DFT results

Formula & Symmetry & System & observed & Theory & Computed band gap [eV] \\
\hline
AgGaSe$_{2}$ & Ama2 & - & AgGaSe2 (chalcopyrite, I-42d): band gap = 1.8 eV (298 K) & OFR2 & 0.00 \\
LaSF & P63/mmc & - & LaSF (P4/nmm): band gap = 2.71 eV (powder, diffuse reflectance) & HSE12 & 3.15 \\
C2F4 & P21/c & at 2 GPa & - & evGW0@r²SCAN & 9.32 \\
La$_{4}$Cu$_{4}$O$_{4}$SSe$_{3}$ & P4mm & - & - & WC & 1.69 \\
Ba$_{3}$MoO$_{6}$ & C2/m & - & - & DFT-LDA & 1.89 \\
Sc$_{3}$InN$_{4}$ & Pm$\bar{3}$m & +2% biaxial strain parallel to (001) & - & GGA-PBEsol & 0.37 \\
Hf$_{2}$B$_{3}$C & Imm2 & [010] axis strained uniaxially by -3% & - & GGA-PBEsol & 0.00 \\
YGeTaO$_{6}$ & P4$_{2}$nm & lattice fixed to that of ScGeTaO$_{6}$ & - & DFT-LDA & 2.63 \\
ZrSnO4 & I41md & - & - & DFT-LDA & 2.26 \\
TiNi$_{2}$Zn & P4/mmm & - & - & r²SCAN+rVV10 & 0.00 \\
B8 AlAs & - & - & AlAs (F-43m): band gap = 2.16 eV (298 K) & HSE12s & 0.00 \\
HgCd$_{3}$S$_{4}$ & R3m & - & - & HSE & 1.46 \\
PdAuCu2In8 & I4/mmm & - & - & r²SCAN & 0.00 \\
Hf$_{2}$ZrSn$_{2}$Se$_{10}$ & P$\bar{3}$m1 & +2% biaxial strain parallel to (0001) & - & HSE06+D3 & 1.23 \\
CrCo & Pnma & - & - & SOGGA11 & 0.00 \\
AsCl3 & P21/c & at 8 GPa & - & HSE06+D3(BJ) & 3.74 \\
Be$_{8}$CoIrAl$_{2}$ & P$\bar{4}$m2 & under 1.5 GPa & - & GGA-PBEsol & 0.44 \\
tetradymite-type Sb$_{2}$SeTe$_{2}$ & R$\bar{3}$m & -2% biaxial strain parallel to (11$\bar{2}$0) & unstrained Sb2SeTe2 (R-3m): band gap = 0.34 eV (296 K, optical transmission) & r²SCAN+D3(BJ) & 0.00 \\
KLi$_{4}$Rb$_{3}$Te$_{4}$ & Amm2, no. 38 & - & - & HSE & 3.11 \\
SrRuCuZn & R3m & - & - & HSE & 0.00 \\
Fr$_{2}$ZnCdAs$_{2}$ & P$\bar{6}$m2 & - & - & HSE & 0.16 \\
C$_{9}$H$_{14}$F$_{6}$N$_{2}$O$_{4}$ & P2$_{1}$ & - & - & HSE06+D3(BJ) & 6.71 \\
PtAg$_{6}$ & I4/mmm & lattice fixed to that of NiAg$_{6}$ & - & HSE & 0.00 \\
TiAg & R$\bar{3}$m & - & - & HSE12s & 0.00 \\
α-Ti & P63/mmc & +6.75% shear strain between [0001] and [11-20] & unstrained Ti (P63/mmc): band gap = 0 eV (a metal, no gap) & PBEsol+DMFT & 0.00 \\
ZrNi$_{2}$As$_{2}$ & I4/mmm & - & - & HLE17 & 0.00 \\
trigonal Sb2AuTe4 & P3m1 & - & - & rev-vdW-DF2 & 0.00 \\
PbNiBiF & P4/nmm & +1.5% uniaxial strain along [001], other dimensions held & - & r²SCAN & 0.00 \\
Pb$_{7}$Si & P$\bar{4}$m2 & - & - & HSE & 0.00 \\
HfGeN2O & Cc & -0.5% biaxial strain in the (001) plane & - & ωB97X & 9.26 \\
TiNb$_{4}$ & C2/m & [100] axis strained uniaxially by +1.6% & - & r²SCAN+rVV10 & 0.00 \\
rock-salt HgSe & Fm-3m & at 6 GPa & HgSe (F-43m) at ambient pressure: band gap = 0.0 eV (zero-gap material) & HSE12s & 0.00 \\